Calculated properties

r2SCAN run on eta-N2Ti3 (R-3m, #166), at 4.5 GPa finished: theoretical band gap = 0.0 eV
HSE06 run on BaCuP (I4_1md, #109) finished: theoretical band gap = 0.9 eV
HSE06 run on MoRh2 (Cmcm, #63) finished: theoretical band gap = 0.0 eV [measured: MoRh2 (ε, hexagonal, P63/mmc): band gap = 0 eV (a metal, no gap)]
r2SCAN+D3(BJ) run on wurtzite boron phosphide finished: theoretical band gap = 1.1 eV [measured: BP (F-43m): band gap = 2.0 eV (298 K)]
HISS run on FeGeIrRh (F-43m, #216) finished: theoretical band gap = 0.0 eV
HSE06 run on Sr4HfGe3O12 (P-1) finished: theoretical band gap = 4.0 eV
HSE06 run on C4Hf2SnTi (P3m1, #156) (remark: doubtful: the k-points may have missed a band edge, or a crossing of bands) finished: theoretical band gap = 1.7 eV
LDA run on Ba2CaB2SeS5 (Cm) finished: theoretical band gap = 1.9 eV
DSH run on Bi2Cu2O2SSe (P4mm, #99), +1.2% uniaxial strain along [001] finished: theoretical band gap = 1.5 eV [measured: unstrained BiCuOS0.5Se0.5 (alloy, P4/nmm): band gap = 0.89 eV (infrared diffuse reflectance)]
HISS+SOC run on Ag2Bi2O2SSe (P4mm) finished: theoretical band gap = 1.2 eV
HSE06 run on Br2Cl2KRbTl2 (P2/m, #10) finished: theoretical band gap = 4.3 eV
PBEsol0 run on F6PbPd (R-3m, #166) finished: theoretical band gap = 3.9 eV